First-principles data

## SrNiF6 (R-3)
r2SCAN+U results
∂E_g/∂p: -3.6 meV/GPa
calculated volumetric deformation potential of the energy gap: 0.11 eV
calculated direct-gap volume deformation potential a_V: 0.10 eV
bulk modulus of elasticity: 29.5 GPa

## β-germanium(IV) nitride (P6_3/m, No. 176)
r2SCAN results
∂E_g/∂p: 57.3 meV/GPa
calculated volumetric deformation potential of the energy gap: -11.4 eV
calculated direct-gap volume deformation potential a_V: -11.4 eV
bulk modulus of elasticity: 199 GPa
expt.: bulk modulus = 218 GPa (β)

## Sr2NdBiO6 (P21/c)
r2SCAN results
remark: 4f levels left out
∂E_g/∂p: 43.7 meV/GPa
calculated volumetric deformation potential of the energy gap: -5.35 eV
calculated direct-gap volume deformation potential a_V: -6.05 eV
bulk modulus of elasticity: 122 GPa

## rhombohedral TaLi6KO6 (R-3m, No. 166)
r2SCAN results
∂E_g/∂p: 21.2 meV/GPa
calculated volumetric deformation potential of the energy gap: -2.19 eV
calculated direct-gap volume deformation potential a_V: -2.28 eV
bulk modulus of elasticity: 103 GPa

## Na2FeF6 (I4/mmm)
r2SCAN+U results
∂E_g/∂p: -35.2 meV/GPa
calculated volumetric deformation potential of the energy gap: 1.13 eV
calculated direct-gap volume deformation potential a_V: 1.10 eV
d ln μ/d ln V of the magnetic moment μ: 0.03
bulk modulus of elasticity: 32.3 GPa

## BaVO3Cl (Pnma)
r2SCAN results
∂E_g/∂p: -47.2 meV/GPa
calculated volumetric deformation potential of the energy gap: 2.61 eV
calculated direct-gap volume deformation potential a_V: 2.34 eV
bulk modulus of elasticity: 55.2 GPa

## trigonal Be2NaK3F8 (P-3m1, No. 164)
r2SCAN results
∂E_g/∂p: 155 meV/GPa
calculated volumetric deformation potential of the energy gap: -6.07 eV
calculated direct-gap volume deformation potential a_V: -5.99 eV
bulk modulus of elasticity: 39.1 GPa

## cubic CdDy2S4 (Fd-3m, No. 227)
r2SCAN+rVV10 results
remark: 4f levels left out
∂E_g/∂p: -15.4 meV/GPa
calculated volumetric deformation potential of the energy gap: 1.11 eV
calculated direct-gap volume deformation potential a_V: 1.11 eV
bulk modulus of elasticity: 71.7 GPa

## rhombohedral FeMn3O8 (R-3m, No. 166)
r2SCAN+U+rVV10 results
∂E_g/∂p: -5.3 meV/GPa
calculated volumetric deformation potential of the energy gap: 0.25 eV
calculated direct-gap volume deformation potential a_V: 1.73 eV
d ln μ/d ln V of the magnetic moment μ: 0.13
bulk modulus of elasticity: 46.1 GPa

## monoclinic La4N2Se2S (C2/m, No. 12)
r2SCAN results
∂E_g/∂p: -59.8 meV/GPa
calculated volumetric deformation potential of the energy gap: 3.39 eV
calculated direct-gap volume deformation potential a_V: 3.39 eV
bulk modulus of elasticity: 56.6 GPa

## triclinic C15H8Br2N2 (P-1, No. 2)
r2SCAN+rVV10 results
∂E_g/∂p: -221 meV/GPa
calculated volumetric deformation potential of the energy gap: 2.01 eV
calculated direct-gap volume deformation potential a_V: 1.97 eV
bulk modulus of elasticity: 9.1 GPa

## monoclinic scandium oxyfluoride
r2SCAN results
∂E_g/∂p: 10.2 meV/GPa
calculated volumetric deformation potential of the energy gap: -1.58 eV
calculated direct-gap volume deformation potential a_V: -1.62 eV
bulk modulus of elasticity: 154 GPa

## La2MgTiO6 (R-3)
r2SCAN results
∂E_g/∂p: 8.8 meV/GPa
calculated volumetric deformation potential of the energy gap: -1.45 eV
calculated direct-gap volume deformation potential a_V: -1.41 eV
bulk modulus of elasticity: 164 GPa

## monoclinic V4CrFe3O16 (C2, No. 5)
r2SCAN+U results
∂E_g/∂p: -9.4 meV/GPa
calculated volumetric deformation potential of the energy gap: 1.40 eV
calculated direct-gap volume deformation potential a_V: 1.13 eV
d ln μ/d ln V of the magnetic moment μ: 0.13
bulk modulus of elasticity: 149 GPa

## rhombohedral InAsO3 (R3m, No. 160)
r2SCAN results
∂E_g/∂p: 121 meV/GPa
calculated volumetric deformation potential of the energy gap: -9.80 eV
calculated direct-gap volume deformation potential a_V: -11.5 eV
bulk modulus of elasticity: 81.2 GPa

## tetragonal Sc2O2Se (I4/mmm, No. 139)
r2SCAN results
∂E_g/∂p: 15.3 meV/GPa
calculated volumetric deformation potential of the energy gap: -1.60 eV
calculated direct-gap volume deformation potential a_V: -1.65 eV
bulk modulus of elasticity: 105 GPa

## monoclinic PdPrKO3 (C2/m, No. 12)
r2SCAN results
remark: 4f levels left out
∂E_g/∂p: 5.0 meV/GPa
calculated volumetric deformation potential of the energy gap: -0.35 eV
calculated direct-gap volume deformation potential a_V: -0.81 eV
bulk modulus of elasticity: 69.6 GPa

## monoclinic SrRuO3 (SRO) (Cm, No. 8)
r2SCAN results
∂E_g/∂p: -8.9 meV/GPa
calculated volumetric deformation potential of the energy gap: 1.09 eV
calculated direct-gap volume deformation potential a_V: -0.32 eV
d ln μ/d ln V of the magnetic moment μ: 1.18
bulk modulus of elasticity: 123 GPa
expt.: SrRuO3 (orthorhombic perovskite, Pnma): bulk modulus = 192 GPa (powder, 300 K, high-pressure XRD equation of state)

## cubic PaCsSe3 (Pm-3m, No. 221)
r2SCAN+rVV10 results
∂E_g/∂p: 34.7 meV/GPa
calculated volumetric deformation potential of the energy gap: -2.06 eV
calculated direct-gap volume deformation potential a_V: -2.06 eV
bulk modulus of elasticity: 59.2 GPa

## C8H4CuN2O4 (Pnma)
r2SCAN+rVV10 results
∂E_g/∂p: 28.0 meV/GPa
calculated volumetric deformation potential of the energy gap: -0.87 eV
calculated direct-gap volume deformation potential a_V: -1.14 eV
d ln μ/d ln V of the magnetic moment μ: 0.07
bulk modulus of elasticity: 30.9 GPa

## orthorhombic ordered Mg0.25Cd0.75Te (Amm2, No. 38)
r2SCAN+rVV10 results
∂E_g/∂p: 81.5 meV/GPa
calculated volumetric deformation potential of the energy gap: -3.39 eV
calculated direct-gap volume deformation potential a_V: -3.39 eV
bulk modulus of elasticity: 41.6 GPa

## triclinic ZnCuP2O7 (P-1, No. 2)
r2SCAN results
∂E_g/∂p: -7.1 meV/GPa
calculated volumetric deformation potential of the energy gap: 0.82 eV
calculated direct-gap volume deformation potential a_V: 0.68 eV
d ln μ/d ln V of the magnetic moment μ: 0.06
bulk modulus of elasticity: 115 GPa

## alpha-rhodium sesquioxide
r2SCAN results
∂E_g/∂p: 6.3 meV/GPa
calculated volumetric deformation potential of the energy gap: -1.59 eV
calculated direct-gap volume deformation potential a_V: -1.60 eV
bulk modulus of elasticity: 250 GPa

## TmN (Fm-3m)
r2SCAN results
remark: 4f levels left out
∂E_g/∂p: -12.2 meV/GPa
calculated volumetric deformation potential of the energy gap: 2.31 eV
calculated direct-gap volume deformation potential a_V: 3.05 eV
bulk modulus of elasticity: 188 GPa

## orthorhombic TaSr2Li3N4 (Pnnm, No. 58)
r2SCAN results
∂E_g/∂p: -2.9 meV/GPa
calculated volumetric deformation potential of the energy gap: 0.27 eV
calculated direct-gap volume deformation potential a_V: 0.26 eV
bulk modulus of elasticity: 92.7 GPa

## MnSn3S6 (P21/m)
r2SCAN results
∂E_g/∂p: 25.4 meV/GPa
calculated volumetric deformation potential of the energy gap: -1.03 eV
d ln μ/d ln V of the magnetic moment μ: 0.07
bulk modulus of elasticity: 40.6 GPa

## orthorhombic PtPdS2 (Pmna, No. 53)
r2SCAN results
∂E_g/∂p: 15.7 meV/GPa
calculated volumetric deformation potential of the energy gap: -1.85 eV
calculated direct-gap volume deformation potential a_V: -1.85 eV
bulk modulus of elasticity: 117 GPa

## rhombohedral InAgNa2F6 (R3, No. 146)
r2SCAN results
∂E_g/∂p: -17.6 meV/GPa
calculated volumetric deformation potential of the energy gap: 0.81 eV
calculated direct-gap volume deformation potential a_V: 0.71 eV
bulk modulus of elasticity: 46.0 GPa

## monoclinic WMgTe3O12 (P2, No. 3)
r2SCAN results
∂E_g/∂p: -46.3 meV/GPa
calculated volumetric deformation potential of the energy gap: 3.12 eV
calculated direct-gap volume deformation potential a_V: 2.72 eV
bulk modulus of elasticity: 67.5 GPa

## orthorhombic Hg2MgSe3 (Imm2, No. 44)
r2SCAN+rVV10 results
∂E_g/∂p: 42.1 meV/GPa
calculated volumetric deformation potential of the energy gap: -2.19 eV
calculated direct-gap volume deformation potential a_V: -2.19 eV
bulk modulus of elasticity: 52.0 GPa

## hexagonal BiBaK (P6_3/mmc, No. 194)
r2SCAN+rVV10 results
∂E_g/∂p: 85.4 meV/GPa
calculated volumetric deformation potential of the energy gap: -1.99 eV
calculated direct-gap volume deformation potential a_V: -1.99 eV
bulk modulus of elasticity: 23.3 GPa

## orthorhombic CoNiMg14O16 (Pmmm, No. 47)
r2SCAN+U results
∂E_g/∂p: -5.8 meV/GPa
calculated volumetric deformation potential of the energy gap: 1.00 eV
d ln μ/d ln V of the magnetic moment μ: 0.06
bulk modulus of elasticity: 171 GPa